When InAl4NAs4 (Imm2) is calculated with GGA-PBEsol, the V/N is 20.4 Å³/atom.
We ran GGA-PBEsol on calcium thioaluminate (P-42m) and found that its V/N is 24.5 Å³/atom.
We ran GGA-PBEsol on V2Pt3 (I4/mmm) and found that its V/N is 14.0 Å³/atom.
We ran PET-OMat-S (machine-learned potential) on BaFeSO (P21/m) and found that its V/N is 21.0 Å³/atom.
When Sc2AuIn (P4/mmm) (at a pressure of 1 GPa) is calculated with HISS, the V/N is 20.8 Å³/atom.
When Ta4AlGe (I422) is calculated with GGA-PBEsol, the V/N is 16.6 Å³/atom.
When Mg2Pd (P-3m1) is calculated with EAM (force field), the V/N is 19.4 Å³/atom.
When Hg6SeSTe4 (C2) is calculated with GGA-PBEsol, the V/N is 28.3 Å³/atom.
We ran vdW-DF3-opt1 on RbMg3ZnPAs2 (Pmm2) and found that its V/N is 23.6 Å³/atom.
When LaLuCu2O2Se2 (P4mm) is calculated with r²SCAN, the V/N is 17.0 Å³/atom.
We ran HSE on In3GaSbPAs2 (Cm) and found that its V/N is 27.8 Å³/atom.
We ran PET-OMAD-S (machine-learned potential) on chalcopyrite copper gallium diselenide (I-42d) and found that its V/N is 21.5 Å³/atom. Experimentally, it has a volume of 21.76 Å³/atom (293 K, diffraction).
We ran HSE on InGa3NAs3 (Pm) and found that its V/N is 20.7 Å³/atom.
When SrCaSb2N2 (Pm) is calculated with GGA-PBEsol, the V/N is 21.8 Å³/atom.
When CsScS2 (P6_3/mmc) (at a pressure of 3 GPa) is calculated with DFT-LDA, the V/N is 22.9 Å³/atom.
We ran r²SCAN on Li3CeBi2 (P-3m1) (-1.5% biaxial strain parallel to (10-10)) and found that its V/N is 23.7 Å³/atom. As measured, unstrained Li3CeBi2 (P-3m1) has a volume of 23.63 Å³/atom (200 K, diffraction).
When BaMg2AgZn (I4mm) is calculated with r2SCAN+SOC, the V/N is 26.3 Å³/atom.
We ran mBEEF on RuPt (Pm-3m) and found that its V/N is 14.3 Å³/atom.
When SnS3 (P4/mmm) is calculated with LAK, the V/N is 21.8 Å³/atom.
We ran GGA-PBEsol on WVN (C2/m) and found that its V/N is 11.1 Å³/atom.
We ran GGA-PBEsol on Zr2HgN (Cmcm) and found that its V/N is 16.4 Å³/atom.
We ran r²SCAN on InBiTe2 (C2/m) and found that its V/N is 38.1 Å³/atom.
We ran r²SCAN on lithium aluminum disulfide (I-42d) and found that its V/N is 19.8 Å³/atom.
When WZnAl2 (I-4m2) (-2% biaxial strain parallel to (001)) is calculated with r2SCAN+rVV10, the V/N is 14.0 Å³/atom.